First-principles data

Task: estimate the r2SCAN+U, at 300 K with vibrations result for Cu3MgV4O14 [P1, triclinic].
Answer: vibrationally corrected r²SCAN+U equilibrium volume at room temperature 13.41 A^3/atom

Task: estimate the r2SCAN+U, at 300 K with vibrations result for murdochite-type Ni6MnO8.
Answer: vibrationally corrected r²SCAN+U equilibrium volume at room temperature 9.77 A^3/atom
Experiment gives it a volume of 9.60 Å³/atom (diffraction).

Q: What does r2SCAN+U, at 300 K with vibrations give for PbNiF6 [R-3, rhombohedral]?
A: The vibrationally corrected r²SCAN+U equilibrium volume at room temperature is 13.76 A^3/atom.
Experimentally, PbNiF6 (R-3) has a volume of 13.71 Å³/atom (diffraction).

Task: estimate the r2SCAN+U, at 300 K with vibrations result for spinel MnFe2O4 [Fd-3m, cubic].
Answer: vibrationally corrected r²SCAN+U equilibrium volume at room temperature 11.20 A^3/atom
When it is measured, the volume is 10.96 Å³/atom (diffraction).